Simulation summary

Q: What does r²SCAN give for rutile titanium dioxide?
A: The E_form is -3.33 eV per atom.
Experimentally, it has a formation enthalpy of -944.75 kJ/mol (rutile, 298.15 K, oxygen combustion calorimetry).

Task: estimate the r²SCAN result for PdCuBe4 [F-43m].
Answer: E_form -0.30 eV per atom

Q: What does r²SCAN give for Ra3GaN3 [P6_3/m] (temperature: 300) (remark: without scattering by electrons)?
A: The highest principal lattice thermal conductivity (LTC) at room temperature from an r2SCAN phonon BTE calculation is 2.83 W m-1 K-1, the κL (avg., isotopically pure, 300 K, r2SCAN-BTE) is 1.85 W m-1 K-1, the phononic thermal conductivity κph parallel to the crystallographic a axis at room temperature from the BTE at the r2SCAN level is 1.35 W m-1 K-1, the b-axis κl at room temperature obtained by solving the BTE with the r²SCAN functional is 1.35 W m-1 K-1 and the lattice thermal conductivity along the c axis at room temperature (BTE, r2SCAN) is 2.83 W m-1 K-1.

Q: What does r²SCAN give for Ba2Fe4OS5 [Pmm2]?
A: The E_form is -1.32 eV per atom.

Task: estimate the r²SCAN+rVV10 result for NaAsTeO6 [P321].
Answer: volume 10.9 Å³ per atom

Task: estimate the r²SCAN+U result for Na4Fe3Ge3O12(O3) [P-4].
Answer: magnetic moment per atom 0.04 Bohr magnetons per atom

Q: What does r²SCAN+rVV10 give for ordered Ga0.5Al0.5Sb [P3m1]?
A: The E_form is -0.22 eV per atom.

Q: What does r²SCAN give for the (102) surface of CaTiNiPtBi2 [I212121] (no spin)?
A: The surface energy γ is 1.05 J/m².

Q: What does r²SCAN give for Mg4ZnSeS4 [R3m] (temperature: 300, grain: 20)?
A: The highest principal lattice thermal conductivity (LTC) at room temperature from an r2SCAN phonon BTE calculation is 20.25 W m-1 K-1, the κL (avg., isotopically pure, 300 K, r2SCAN-BTE) is 16.72 W m-1 K-1, the r2SCAN BTE 4ph share of heat-carrying phonon scattering at room temperature is 10.9 %, the Λ at κ_cum/κL = 0.5 (r2SCAN phonon BTE, 300 K) is 44.9 nm, the phononic thermal conductivity κph parallel to the crystallographic a axis at room temperature from the BTE at the r2SCAN level is 20.25 W m-1 K-1 and the b-axis κl at room temperature obtained by solving the BTE with the r²SCAN functional is 20.25 W m-1 K-1.

Task: estimate the r²SCAN result for the (0001) face of LiNbTe2 [P6_3/mmc] (remark: may be polar).
Answer: surface energy γ 0.81 J/m²

Task: estimate the r²SCAN, from the optical spectrum result for Li3In3Ge2 [P6_3/mcm].
Answer: conduction-electron plasma energy 6.34 eV

Q: What does r²SCAN+rVV10, for the best-conducting or the mean polarisation give for Er3BiMgSe3 [Pm-3m] (remark: above a zero of ε1 at 1.86 eV that is too damped to count)?
A: The energy ħω_pl of the lowest plasma resonance (highest-conductivity or mean polarisation) is 15.84 eV.

Q: What does HSE06 give for tantalum pentoxide [C2]?
A: The calculated bandgap is 3.81 eV.
In the lab, Ta2O5 (phase not stated) shows a band gap of 3.9 eV.

Task: estimate the r²SCAN+rVV10 result for the (10-13) face of Sb4Te5 [P-3m1] (remark: perhaps lowered by a distortion).
Answer: surface energy γ 0.20 J/m²

Task: estimate the r²SCAN result for Pt2ThSe4 [I4_1/a].
Answer: volume 23.2 Å³ per atom

Q: What does r²SCAN+rVV10 give for InSb2 [P4/mmm]?
A: The mass per unit volume is 6.91 g/cm³, the cohesion energy is 2.70 eV per atom and the electronic DOS g(EF) is 0.504 per eV per atom.

Q: What does r²SCAN give for LaLu2ScTe6 [Cmc2_1]?
A: The band strength A of the most intense infrared absorption is 412 km/mol per formula unit, the total integrated infrared absorption intensity per unit volume is 10.05 km/mol per Å³, the relative contribution of the strongest band to the total infrared intensity is 12 % and the highest Γ-point phonon frequency without LO–TO splitting is 225 cm⁻¹.

Q: What does r²SCAN give for the (101) surface of ZnSnN2 [P-4m2] (remark: may be polar)?
A: The surface energy γ is 2.01 J/m².

Task: estimate the r²SCAN+U result for MoO(SO4) [P4/n] (remark: the magnetic order is undecided).
Answer: magnetic moment per atom 0.00 Bohr magnetons per atom

Task: estimate the r²SCAN result for LaRhC [P4_2/mmc] (spin-orbit: if heavy).
Answer: electrical resistivity of a square nanowire 8 nm wide at room temperature (r2SCAN, with any SOC correction) 16.4 uOhm cm

Task: estimate the HSE06 result for ZnInAlO4 [Cmcm].
Answer: calculated minimum direct band gap 3.53 eV, calculated E_gap with SO coupling 3.35 eV, mass per unit volume 5.59 g/cm³ and formation energy with respect to competing phases 94 meV atom⁻¹

Q: What does r²SCAN give for Sc2O3 [Pbcn]?
A: The volume is 11.3 Å³ per atom.
When Sc2O3 (Ia-3) is measured, the volume is 11.89 Å³/atom (296 K, diffraction).

Q: What does r²SCAN+U give for MgCoAlO4 [Imma]?
A: The magnetic moment per atom is 0.00 Bohr magnetons per atom.

Task: estimate the the Boltzmann equation for a metal (on r²SCAN's electron-phonon coupling, with PBEsol's spin-orbit correction) result for Ta2Mo4C3N3 [Imm2] (spin-orbit: if heavy).
Answer: phonon-limited electrical resistivity at room temperature (r2SCAN, including any spin-orbit correction) 11.22 uOhm cm, r2SCAN electron-phonon resistivity at room temperature in the lowest-resistivity direction, including any SOC correction 7.55 uOhm cm, resistivity anisotropy ρ_max/ρ_min (r2SCAN, with any spin-orbit correction) 4.10, electron mean free path λ at room temperature (r2SCAN, with any SOC correction) 31.3 nm, Drude momentum relaxation time of electrons at room temperature in r2SCAN, with any spin-orbit coupling correction included 54.9 fs and electrical resistivity of a square nanowire 8 nm wide at room temperature (r2SCAN, with any SOC correction) 18.9 uOhm cm